DFT results

Crystal, Symmetry, Case, expt., Theory, Remark, Result
Al4NP2As, P-4m2, on the lattice of Ga4NP2As, -, AM05, -, calculated bandgap energy 0.77 eV
O6ScTaZr, "P42nm, tetragonal", "+2.4% biaxial strain in (001), no Poisson relaxation", -, DFT-PBEsol, without LO-TO splitting, highest-frequency Γ mode without LO–TO splitting 768 1/cm
Mg4ScSr, "F-43m, cubic", uniaxially strained by +0.8% along [110], -, DFT (LDA), -, density of states N(E) averaged over approximately E_F ± 0.2 eV 0.926 states/eV per atom
Ca4GeS5, "I4, tetragonal", -, -, HISS+SOC, -, volume 22.8 Å^3/atom
Mo8NbTaW2, "P-1, triclinic", "biaxial ε_∥ = +1.2%, (100) plane", -, r2SCAN+SOC, -, density of states N(E) averaged over approximately E_F ± 0.4 eV 0.471 states/eV per atom
BInPSb, "R3m, rhombohedral", uniaxially strained by -0.5% along [0001], -, DFT (r2SCAN), -, unit-cell parameter a 3.933 Å; c 19.57 Å; density 5.288 g cm⁻³; mean NN distance 2.196 Å; minimum distance from Sb to its nearest neighbors 2.389 Å; longest Sb bond length in the first coordination shell 2.389 Å
O6SnSrTe, "P312, trigonal", -, -, DFT (r2SCAN), -, conduction-band effective mass 0.43 m_e
MgIn2S4, P-42m, -, MgIn2S4 (Fd-3m): volume 21.80 Å³/atom (diffraction), PET-MAD-S 1.6 (machine-learned potential), -, volume 25.4 Å^3/atom